Simulation summary

Within r2SCAN, ordered LiCl$_{0.5}$I$_{0.5}$ (space group I$\bar{4}$2d) is found to have a formation enthalpy of -1.77 eV per atom.
Within r2SCAN+rVV10, SnSb$_{2}$Te$_{4}$ (space group R$\bar{3}$m) ((0001) plane strained biaxially by +1.2%) is found to have an a-axis lattice constant of 4.385 angstrom, a length of lattice vector c of 41.56 angstrom, a density of 6.283 g cm⁻³, a nearest-neighbor distance averaged over all atoms of 3.068 angstrom, a shortest Sn nearest-neighbour distance of 3.141 angstrom and a longest Sn–neighbour distance in the first coordination sphere of 3.141 angstrom. In experiments on unstrained SnSb2Te4 (R-3m), a = 4.298, c = 41.57 Å (X-ray diffraction). In experiments on unstrained SnSb2Te4 (trigonal, R-3m), the density is 6.493 g/cm³ (calculated from lattice parameters).
Within LDA, SnVS$_{3}$Te (space group P3m1) is found to have an average volume per atom of 20.5 Å^3/atom.
Within HSE06, ferruccite (NaBF$_{4}$) is found to have a computed energy gap of 10.26 eV.